DFT results

## CuCoO3 (R32, no. 155)
r²SCAN+U results
calculated band gap: 0.7 eV

## Li2In2GeSe6 (Cc, no. 9)
r²SCAN+rVV10 results
calculated band gap: 1.6 eV
lab value: optical gap = 2.3 eV (at an unstated temperature)